Calculated properties

PW91 run on rock-salt sodium iodide, (110) biaxial strain, ε = +2.4% finished: energy difference ΔE with respect to the unstrained lattice = 3.262 meV atom⁻¹, mean in-plane stress (negative in compression) = 0.618 GPa
LDA run on LiSbS2 in C2/c, ε_[010] = -0.8%, uniaxial finished: V/N = 19.2 Å³/atom
r2SCAN run on WMo3S2Se6 in P3m1 finished: computed band gap = 0.57 eV
HSE03 run on InGaTe2 in I4/mcm, +2.4% uniaxial strain along [001] (remark: doubtful: the step to a band edge, which was taken from another method's bands, may not hold here) finished: computed band gap = 0.00 eV
PET-MAD-S 1.6 (machine-learned potential) run on Al2NP in P3m1, (0001) biaxial strain, ε = -2% finished: energy difference ΔE with respect to the unstrained lattice = 8.958 meV atom⁻¹, mean in-plane stress (negative in compression) = -4.931 GPa
WC run on K2TaNbO6 in P4/mmm, pressure: 8 GPa (remark: doubtful) finished: electron effective mass m* = 0.39 m_e
PBE run on MnFePd in Fmm2 finished: density = 9.232 g/cm^3, mean NN distance = 2.562 Å, lattice parameter along the a axis = 3.794 Å, unit-cell edge length b = 3.797 Å, c lattice constant = 10.85 Å, mean distance between the palladium site and the 12 closest atoms = 2.681 Å
PBE run on Hf2ZrTi2N5 in Imm2 finished: electronic density of states near the Fermi level (within about 0.2 eV) = 0.396 states/eV per atom
PBE run on Nb5MoN6 in P-6m2, (0001) biaxial strain, ε = +1.6% finished: electronic density of states near the Fermi level (within about 0.4 eV) = 0.195 states/eV per atom
LDA run on PVSe2Te2 in P2/m (remark: doubtful: it includes the strain energy of another functional's geometry) finished: E_form = -0.24 eV/atom
r2SCAN run on ZrTa2WC4 in Cmmm, (010) biaxial strain, ε = +1% finished: electronic density of states near the Fermi level (within about 0.2 eV) = 0.292 states/eV per atom
PBE+D3(BJ) run on ordered GaSe0.5S0.5 in R3m finished: lowest zone-center optical phonon frequency (negative if imaginary) = 63.32 cm-1
PBE+U run on PbMnO4 in P21/c finished: E_form = -1.37 eV/atom
HSE06@PBE run on TlGaZr2O6 in Amm2 finished: computed band gap = 2.75 eV
optB88-vdW run on Ge3SnI8 in P3m1 finished: V/N = 37.8 Å³/atom
PBE run on Ag3Cl2Br in I4/mmm finished: Debye temperature Θ_D from the average sound velocity = 128.1 K
MACE-MPA-0 (machine-learned potential) run on CrAlHfN3 in I4mm finished: elastic stiffness constant C44 = 106.5 GPa, isotropic Poisson ratio (VRH) = 0.295, polycrystalline longitudinal sound velocity = 6.805 km/s, transverse acoustic velocity v_T in polycrystalline form = 3.671 km/s, Debye temperature Θ_D from the average sound velocity = 567.9 K
PBEsol run on sodium fluoride in P63/mmc finished: E_form = -2.65 eV/atom; vs experiment: NaF (villiaumite, Fm-3m): formation enthalpy = -573.6 kJ/mol (298 K)
rev-vdW-DF2 run on ScBN2 in Amm2 finished: V/N = 9.7 Å³/atom
rev-vdW-DF2 run on BO2N, two-dimensional structure, +1% in-plane uniaxial strain perpendicular to the shortest lattice vector, other dimensions fixed finished: energy difference ΔE with respect to the unstrained lattice = 0.665 meV atom⁻¹, uniaxial stress (tension positive) = 1.303 N/m
PBEsol run on ordered In0.625Sc0.375N in Cmm2, (010) biaxial strain, ε = +0.75% finished: lattice parameter along the a axis = 7.048 Å, unit-cell edge length b = 6.955 Å, c lattice constant = 9.877 Å, density = 5.632 g/cm^3, mean NN distance = 2.126 Å, shortest N–X distance (X in the first shell) = 2.094 Å
PBE run on half-Heusler IrMnSb in F-43m, +0.75% biaxial strain in the (111) plane finished: computed band gap = 0.00 eV
EAM (force field) run on L12-ordered Fe3Pd finished: polycrystalline longitudinal sound velocity = 4.748 km/s, transverse acoustic velocity v_T in polycrystalline form = 2.267 km/s, Debye temperature Θ_D from the average sound velocity = 325.5 K
PBEsol run on PbGeCO in P3m1 finished: mean magnitude of the group velocity on the Fermi surface = 2.964 10⁵ m/s
PET-OMat-S (machine-learned potential) run on B2 W0.5Mo0.5 finished: Voigt–Reuss–Hill shear modulus = 133.7 GPa, Young's modulus (Voigt–Reuss–Hill average) = 344.6 GPa, elastic stiffness constant C11 = 474.5 GPa, elastic stiffness constant C12 = 171.6 GPa, elastic stiffness constant C44 = 122.9 GPa, isotropic Poisson ratio (VRH) = 0.289
r2SCAN run on CoNiSi2 in P21, ε_[001] = +3%, uniaxial finished: electronic density of states near the Fermi level (within about 0.2 eV) = 0.385 states/eV per atom
PBE run on InSbSeTe2, two-dimensional structure, in-plane ε_xx = ε_yy = +1.5% (remark: without LO-TO splitting) finished: highest optical phonon frequency at Γ = 167 cm-1
PBE run on AgNbS3 in R-3, R3 atomic arrangement with 38% mixed pairs finished: computed band gap = 0.00 eV
PBEsol run on Hf2Zr3O10 in R-3m, at 2 GPa finished: electron effective mass m* = 0.84 m_e
PBEsol run on tetragonal strontium hafnate, pressure: 2.5 GPa finished: computed smallest direct gap = 4.168 eV; vs experiment: SrHfO3 (Pnma): band gap = 6.1 eV (film, spectroscopic ellipsometry)
PBEsol run on PtSe in P42/m (remark: doubtful: the gap is so narrow that the bands may be crossed or inverted) finished: computed band gap = 0.08 eV
HSE06@PBE run on Ga3Al2P4As in Cm finished: computed band gap = 2.13 eV